First-principles data

orthorhombic Ta2O5 (space group #65), uniaxial strain ε = +1% along [010] / DFT-LDA / cell volume per atom: 13.5 Å3/atom; vs experiment: unstrained Ta2O5 (Pmmm): volume 12.73 Å³/atom (diffraction)
tetragonal ordered Sc0.75Ga0.25N (space group #123) / PBE+D3(BJ)-ATM / cell volume per atom: 10.9 Å3/atom
monoclinic In3Ga3Al2N8 (space group #8), -1.5% biaxial strain parallel to (100) / PET-MAD-S 1.6 (machine-learned potential) / cell volume per atom: 12.4 Å3/atom
orthorhombic TaNbO5 (space group #31), -0.75% biaxial strain parallel to (010) / PET-MAD-S 1.6+D3(BJ) (machine-learned potential) / cell volume per atom: 13.7 Å3/atom
orthorhombic RuVO4 (space group #65), +0.5% biaxial strain parallel to (001) / GGA-PBEsol / cell volume per atom: 9.9 Å3/atom
Ni, ferromagnetic order / GGA-PBEsol / cell volume per atom: 10.4 Å3/atom; vs experiment: Ni (Fm-3m): volume 10.94 Å³/atom (293 K, diffraction)
tetragonal InSe (space group #140) / PET-OMAD-S (machine-learned potential) / cell volume per atom: 26.4 Å3/atom
cubic PbTiO3 (space group Pm-3m), started as Pmmm / DFT-LDA / cell volume per atom: 11.7 Å3/atom; vs experiment: PbTiO3 (P4mm): volume 12.63 Å³/atom (diffraction)
tetragonal Ba3TiO5 (space group #140), -0.5% biaxial strain parallel to (110) / rigid-ion Morse (force field) / cell volume per atom: 17.9 Å3/atom
rhombohedral InAlAsSb (space group #160) / GGA-PBE / cell volume per atom: 29.7 Å3/atom
η-AuSn4 (space group #68) / GGA-PBE / cell volume per atom: 26.4 Å3/atom; vs experiment: AuSn4 (Aea2): volume 24.84 Å³/atom (diffraction)
ZrWO5 (space group I4mm) / MACE-MPA-0 (machine-learned potential) / cell volume per atom: 20.1 Å3/atom
PbZrO2Se (space group P4/mmm) / GGA-PBE / cell volume per atom: 19.5 Å3/atom
cubic AlCu (space group #221) / EAM (force field) / cell volume per atom: 14.0 Å3/atom; vs experiment: AlCu (C2/m): volume 14.03 Å³/atom (diffraction)
Fe9Co5Ni2 (space group P4/mmm) / MEAM (force field) / cell volume per atom: 11.6 Å3/atom
rhombohedral InGaAl2O6 (space group #146) / GGA-PBEsol / cell volume per atom: 9.8 Å3/atom